{"compound": "CoPdGeSi", "space_group": "Pmn2₁", "method": "SevenNet-0 (machine-learned potential)", "remark": "doubtful: it relaxed to a cell whose proportions differ from the given one's by over 8%", "Voigt–Reuss–Hill shear modulus [GPa]": 37.63, "Young's modulus (Voigt–Reuss–Hill average) [GPa]": 104.4, "Poisson's ratio ν_H in the Hill approximation": 0.387, "longitudinal sound velocity v_l (polycrystalline) [km/s]": 5.081, "polycrystalline transverse sound velocity [km/s]": 2.179, "Debye temperature Θ_D from the average sound velocity [K]": 304.6}
{"compound": "Mo2CoNiSi8", "space_group": "P2/m", "method": "PET-OMat-S (machine-learned potential)", "Voigt–Reuss–Hill shear modulus [GPa]": 69.34, "Young's modulus (Voigt–Reuss–Hill average) [GPa]": 181.2, "Poisson's ratio ν_H in the Hill approximation": 0.307, "longitudinal sound velocity v_l (polycrystalline) [km/s]": 6.966, "polycrystalline transverse sound velocity [km/s]": 3.678, "Debye temperature Θ_D from the average sound velocity [K]": 502.9}
{"compound": "wurtzite GaAs", "space_group": "P63mc", "experimental value": "GaAs (zincblende, F-43m): shear modulus 48.8 GPa (isotropic polycrystal average), Young's modulus 120.4 GPa (isotropic polycrystal average)", "method": "GFN1-xTB (tight binding)", "Voigt–Reuss–Hill shear modulus [GPa]": 29.59, "Young's modulus (Voigt–Reuss–Hill average) [GPa]": 75.32, "elastic constant C11 [GPa]": 97.88, "elastic constant C12 [GPa]": 37.58, "elastic constant C13 [GPa]": 27.25, "elastic constant C33 [GPa]": 117.5}
{"compound": "BaSrRu₂O₆", "space_group": "P4/mmm", "method": "SevenNet-0 (machine-learned potential)", "Voigt–Reuss–Hill shear modulus [GPa]": 51.85, "Young's modulus (Voigt–Reuss–Hill average) [GPa]": 138.6, "elastic constant C11 [GPa]": 191.6, "elastic constant C12 [GPa]": 118.3, "elastic constant C13 [GPa]": 113.8, "elastic constant C33 [GPa]": 199.6}
{"compound": "Ti₂MoCN₂", "space_group": "Imm2", "method": "PET-OMAD-S (machine-learned potential)", "Voigt–Reuss–Hill shear modulus [GPa]": 153.7, "Young's modulus (Voigt–Reuss–Hill average) [GPa]": 387.3, "Poisson's ratio ν_H in the Hill approximation": 0.260, "longitudinal sound velocity v_l (polycrystalline) [km/s]": 8.448, "polycrystalline transverse sound velocity [km/s]": 4.809, "Debye temperature Θ_D from the average sound velocity [K]": 747.5}
{"compound": "Cu", "space_group": "Fm3̄m", "experimental value": "shear modulus 46.4 GPa (annealed), Young's modulus 124 GPa (wire), C11 168.3 GPa (single crystal, 298 K), C12 121 GPa (fcc, single crystal, 298 K), C44 75.39 GPa (single crystal, 300 K)", "method": "EAM (force field)", "Voigt–Reuss–Hill shear modulus [GPa]": 47.95, "Young's modulus (Voigt–Reuss–Hill average) [GPa]": 128.9, "elastic constant C11 [GPa]": 170.0, "elastic constant C12 [GPa]": 121.8, "elastic constant C44 [GPa]": 75.79}
{"compound": "BaSrZrTiO₆", "space_group": "P4/nmm", "method": "rigid-ion Morse (force field)", "Voigt–Reuss–Hill shear modulus [GPa]": 89.52, "Young's modulus (Voigt–Reuss–Hill average) [GPa]": 228.6, "ω_max(Γ) of the simulation cell [cm⁻¹]": 896.8, "energy per atom referenced to the F4̄3m atomic arrangement [meV/atom]": -3.454, "Poisson's ratio ν_H in the Hill approximation": 0.277, "longitudinal sound velocity v_l (polycrystalline) [km/s]": 7.142}
{"compound": "TeTiO₄", "space_group": "Cmmm", "method": "SevenNet-l3i5 (machine-learned potential)", "Voigt–Reuss–Hill shear modulus [GPa]": 77.23, "Young's modulus (Voigt–Reuss–Hill average) [GPa]": 199.3}
{"compound": "PdS", "space_group": "Fm3̄m", "method": "MACE-MPA-0 (machine-learned potential)", "Voigt–Reuss–Hill shear modulus [GPa]": 26.70, "Young's modulus (Voigt–Reuss–Hill average) [GPa]": 74.25, "relative energy E_rel (reference: P42/m structure) [meV/atom]": 204.7, "Poisson's ratio ν_H in the Hill approximation": 0.390, "longitudinal sound velocity v_l (polycrystalline) [km/s]": 4.579, "polycrystalline transverse sound velocity [km/s]": 1.942}
{"compound": "HfMo₄N₅", "space_group": "C2/m", "method": "SevenNet-l3i5 (machine-learned potential)", "Voigt–Reuss–Hill shear modulus [GPa]": 44.82, "Young's modulus (Voigt–Reuss–Hill average) [GPa]": 126.2}
{"compound": "In3P2As", "space_group": "Pmm2", "method": "PET-OMat-S+D3(BJ) (machine-learned potential)", "Voigt–Reuss–Hill shear modulus [GPa]": 28.50, "Young's modulus (Voigt–Reuss–Hill average) [GPa]": 73.92, "Poisson's ratio ν_H in the Hill approximation": 0.297, "Vickers hardness (empirical model) [GPa]": 4.303, "longitudinal sound velocity v_l (polycrystalline) [km/s]": 4.434, "polycrystalline transverse sound velocity [km/s]": 2.383}
{"compound": "TiSi₃C₄", "space_group": "P3m1", "method": "MACE-MPA-0 (machine-learned potential)", "Voigt–Reuss–Hill shear modulus [GPa]": 95.32, "Young's modulus (Voigt–Reuss–Hill average) [GPa]": 247.0, "elastic constant C11 [GPa]": 382.9, "elastic constant C12 [GPa]": 136.6, "elastic constant C13 [GPa]": 94.06, "elastic constant C33 [GPa]": 397.7}
{"compound": "ThNiSn", "space_group": "F4̄3m", "method": "AM05", "Voigt–Reuss–Hill shear modulus [GPa]": 52.77, "Young's modulus (Voigt–Reuss–Hill average) [GPa]": 136.2, "elastic constant C11 [GPa]": 233.1, "elastic constant C12 [GPa]": 46.04, "elastic constant C44 [GPa]": 35.26}
{"compound": "BaPbSn₂O₆", "space_group": "Pmm2", "method": "SevenNet-0 (machine-learned potential)", "Voigt–Reuss–Hill shear modulus [GPa]": 72.40, "Young's modulus (Voigt–Reuss–Hill average) [GPa]": 182.2}
{"compound": "TiNb₃C₂N₂", "space_group": "R3m", "method": "PET-OMat-S (machine-learned potential)", "Voigt–Reuss–Hill shear modulus [GPa]": 143.1, "Young's modulus (Voigt–Reuss–Hill average) [GPa]": 365.7, "elastic constant C11 [GPa]": 471.5, "elastic constant C12 [GPa]": 168.0, "elastic constant C13 [GPa]": 183.8, "elastic constant C33 [GPa]": 458.2}
{"compound": "Ru₂PtNi", "space_group": "P3m1", "method": "SevenNet-0 (machine-learned potential)", "Voigt–Reuss–Hill shear modulus [GPa]": 64.59, "Young's modulus (Voigt–Reuss–Hill average) [GPa]": 180.9, "elastic constant C11 [GPa]": 391.0, "elastic constant C12 [GPa]": 268.7, "elastic constant C13 [GPa]": 238.2, "elastic constant C33 [GPa]": 450.5}
{"compound": "CsRbGe₂Cl₆", "space_group": "Pm", "method": "PET-MAD-S 1.6 (machine-learned potential)", "Voigt–Reuss–Hill shear modulus [GPa]": 4.46, "Young's modulus (Voigt–Reuss–Hill average) [GPa]": 11.73, "Poisson's ratio ν_H in the Hill approximation": 0.317, "longitudinal sound velocity v_l (polycrystalline) [km/s]": 2.393, "polycrystalline transverse sound velocity [km/s]": 1.239, "Debye temperature Θ_D from the average sound velocity [K]": 128.8}
{"compound": "BiSbO₄", "space_group": "Cmmm", "method": "PET-MAD-S 1.6 (machine-learned potential)", "Voigt–Reuss–Hill shear modulus [GPa]": 56.03, "Young's modulus (Voigt–Reuss–Hill average) [GPa]": 149.4, "Poisson's ratio ν_H in the Hill approximation": 0.334, "longitudinal sound velocity v_l (polycrystalline) [km/s]": 5.425, "polycrystalline transverse sound velocity [km/s]": 2.710, "Debye temperature Θ_D from the average sound velocity [K]": 372.8}
{"compound": "Sn", "space_group": "Pm-3m", "experimental value": "Sn (I41/amd): shear modulus 19 GPa (single crystal); Sn (beta (white tin), I41/amd): Poisson's ratio 0.33; Sn (body-centred tetragonal, I41/amd): Young's modulus 55 GPa", "method": "SevenNet-0 (machine-learned potential)", "Voigt–Reuss–Hill shear modulus [GPa]": 17.61, "Young's modulus (Voigt–Reuss–Hill average) [GPa]": 45.80, "elastic constant C11 [GPa]": 99.44, "elastic constant C12 [GPa]": 7.60, "elastic constant C44 [GPa]": 8.06, "Poisson's ratio ν_H in the Hill approximation": 0.300}
{"compound": "Cd₂HgF₆", "space_group": "P3̄m1", "method": "SevenNet-l3i5 (machine-learned potential)", "Voigt–Reuss–Hill shear modulus [GPa]": 22.55, "Young's modulus (Voigt–Reuss–Hill average) [GPa]": 62.56, "elastic constant C11 [GPa]": 122.0, "elastic constant C12 [GPa]": 74.33, "elastic constant C13 [GPa]": 81.89, "elastic constant C33 [GPa]": 111.0}
{"compound": "ZnIn2Se4", "space_group": "I-4", "method": "PBE", "Voigt–Reuss–Hill shear modulus [GPa]": 16.82, "Young's modulus (Voigt–Reuss–Hill average) [GPa]": 42.21, "elastic constant C11 [GPa]": 41.61, "elastic constant C12 [GPa]": 23.21, "elastic constant C13 [GPa]": 21.15}
{"compound": "Ti₄RuNi₃Si₄", "space_group": "Pm", "method": "MACE-MPA-0 (machine-learned potential)", "Voigt–Reuss–Hill shear modulus [GPa]": 79.99, "Young's modulus (Voigt–Reuss–Hill average) [GPa]": 206.8, "Poisson's ratio ν_H in the Hill approximation": 0.292, "longitudinal sound velocity v_l (polycrystalline) [km/s]": 6.795, "polycrystalline transverse sound velocity [km/s]": 3.680, "Debye temperature Θ_D from the average sound velocity [K]": 512.1}
{"compound": "ordered In₀.₆₂₅Ga₀.₃₇₅N", "space_group": "Cmm2", "method": "PET-MAD-S 1.6 (machine-learned potential)", "Voigt–Reuss–Hill shear modulus [GPa]": 70.53, "Young's modulus (Voigt–Reuss–Hill average) [GPa]": 183.7}
{"compound": "CSi3", "space_group": "P-4m2", "method": "MACE-MPA-0 (machine-learned potential)", "remark": "doubtful: it relaxed to a cell whose proportions differ from the given one's by over 8%", "Voigt–Reuss–Hill shear modulus [GPa]": 48.40, "Young's modulus (Voigt–Reuss–Hill average) [GPa]": 126.7, "elastic constant C11 [GPa]": 167.6, "elastic constant C12 [GPa]": 61.10, "elastic constant C13 [GPa]": 91.23, "elastic constant C33 [GPa]": 177.1}
{"compound": "NiPdMn₂Co₄O₈", "space_group": "C2/m", "method": "MACE-MPA-0 (machine-learned potential)", "Voigt–Reuss–Hill shear modulus [GPa]": 39.47, "Young's modulus (Voigt–Reuss–Hill average) [GPa]": 108.5}
{"compound": "MgCdZn₂Te₄", "space_group": "P3m1", "method": "SevenNet-l3i5 (machine-learned potential)", "Voigt–Reuss–Hill shear modulus [GPa]": 14.83, "Young's modulus (Voigt–Reuss–Hill average) [GPa]": 39.35, "elastic constant C11 [GPa]": 57.55, "elastic constant C12 [GPa]": 29.99, "elastic constant C13 [GPa]": 23.98, "elastic constant C33 [GPa]": 70.44}
{"compound": "AlAsO4", "space_group": "I-4", "method": "PBEsol", "Voigt–Reuss–Hill shear modulus [GPa]": 17.49, "Young's modulus (Voigt–Reuss–Hill average) [GPa]": 41.32, "elastic constant C11 [GPa]": 55.02, "elastic constant C12 [GPa]": -11.49, "elastic constant C13 [GPa]": 16.68}
{"compound": "LaLu₂AlO₆", "space_group": "Pmn2₁", "method": "MACE-MPA-0 (machine-learned potential)", "Voigt–Reuss–Hill shear modulus [GPa]": 50.06, "Young's modulus (Voigt–Reuss–Hill average) [GPa]": 132.2, "Poisson's ratio ν_H in the Hill approximation": 0.321, "longitudinal sound velocity v_l (polycrystalline) [km/s]": 4.989, "polycrystalline transverse sound velocity [km/s]": 2.562, "Debye temperature Θ_D from the average sound velocity [K]": 360.4}
{"compound": "2H-CuAlO₂", "method": "PBEsol", "Voigt–Reuss–Hill shear modulus [GPa]": 82.24, "Young's modulus (Voigt–Reuss–Hill average) [GPa]": 214.4, "elastic constant C11 [GPa]": 301.1, "elastic constant C12 [GPa]": 76.93, "elastic constant C13 [GPa]": 94.33}
{"compound": "MnSnSe₃", "space_group": "R3", "method": "MACE-MPA-0 (machine-learned potential)", "Voigt–Reuss–Hill shear modulus [GPa]": 16.38, "Young's modulus (Voigt–Reuss–Hill average) [GPa]": 41.89, "elastic constant C11 [GPa]": 65.73, "elastic constant C12 [GPa]": 25.38, "elastic constant C13 [GPa]": 13.99, "elastic constant C33 [GPa]": 50.84}
{"compound": "CoPtSi₂", "space_group": "Pmm2", "method": "PET-OMat-S (machine-learned potential)", "Voigt–Reuss–Hill shear modulus [GPa]": 66.49, "Young's modulus (Voigt–Reuss–Hill average) [GPa]": 178.7, "Poisson's ratio ν_H in the Hill approximation": 0.344}
{"compound": "Ti₂NbRu₃", "space_group": "P4/mmm", "method": "PET-OMAD-S (machine-learned potential)", "Voigt–Reuss–Hill shear modulus [GPa]": 86.65, "Young's modulus (Voigt–Reuss–Hill average) [GPa]": 229.4, "elastic constant C11 [GPa]": 343.1, "elastic constant C12 [GPa]": 124.0, "elastic constant C13 [GPa]": 171.4, "elastic constant C33 [GPa]": 339.1}